Simulation summary

LiPbNdIrO6 [Pc] by DFT-HSE06 (remark: 4f levels left out) → calculated Eg^dir 1.10 eV
CuFeNbO6 [P222] by r2SCAN+U → V/N 11.0 Å^3/atom
Zr2CO6 [P-1] by r2SCAN+rVV10 → magnetic moment per atom 0.00 μ_B/atom
Sr4CoN3 [C2/m] by DFT-r2SCAN → V/N 21.7 Å^3/atom
CdMn3Se4 [Pmma] by DFT-HSE06 → calculated Eg^dir 2.37 eV, D_calc 5.84 g/cc, formation energy with respect to competing phases 74 meV per atom
Ag2Ta2Se5 [P2_1/c] by r2SCAN+rVV10 (remark: the magnetic order is undecided) → highest magnetic moment on any atom 0.38 Bohr magnetons, magnetisation μ0M 0.09 T, absolute spin polarisation at the Fermi level 27 %, energy gain of the FM state over the most stable alternative spin configuration 1 meV per magnetic atom
CuV12O30 [C2/m] by DFT-r2SCAN (remark: the magnetic order is undecided) → magnetic moment per atom 0.02 μ_B/atom
cobaltous oxide [Cccm] by DFT-HSE06 → D_calc 5.63 g/cc, formation energy with respect to competing phases 240 meV per atom; vs lab value: CoO (cubic, Fm-3m): density 6470 kg/m³ (298 K)
CsKAg4Te2Se [C2/m] by r2SCAN+rVV10 → bulk modulus B0 28 GPa
CuAuSeO4 [P1] by r2SCAN+rVV10 → D_calc 7.31 g/cc, formation energy with respect to competing phases 56 meV per atom, cohesive energy (E_coh) 3.73 eV per atom, total DOS at the Fermi energy 0.05 per eV per atom
AcVO3 [Imma] by r2SCAN+U → highest magnetic moment on any atom 1.47 Bohr magnetons, magnetisation μ0M 0.00 T, energy gain of the FM state over the most stable alternative spin configuration -36 meV per magnetic atom
(NO2)Cu2F5 [C2/c] by r2SCAN+rVV10 → highest magnetic moment on any atom 0.74 Bohr magnetons, magnetisation μ0M 0.00 T, energy gain of the FM state over the most stable alternative spin configuration -31 meV per magnetic atom
zinc gallium sulfide [Fd-3m] by DFT-r2SCAN → static dielectric constant ε0 14.0
barium sulphate [P4_2/mcm] by DFT-r2SCAN → V/N 17.0 Å^3/atom; vs lab value: BaSO4 (Pnma): volume 14.46 Å³/atom (diffraction)
Mg3MoN4 [Pmn2_1] by the RPA on two polymorphs → random phase approximation correction to the energy above the starting structure 0.0 meV per atom, RPA energy relative to the starting structure 0.0 meV per atom, lowering of the energy above the initial structure by the random-phase approximation (RPA) 0.0 meV per atom
K3LiGe4 [Pnma] by DFT-HSE06 → V/N 31.4 Å^3/atom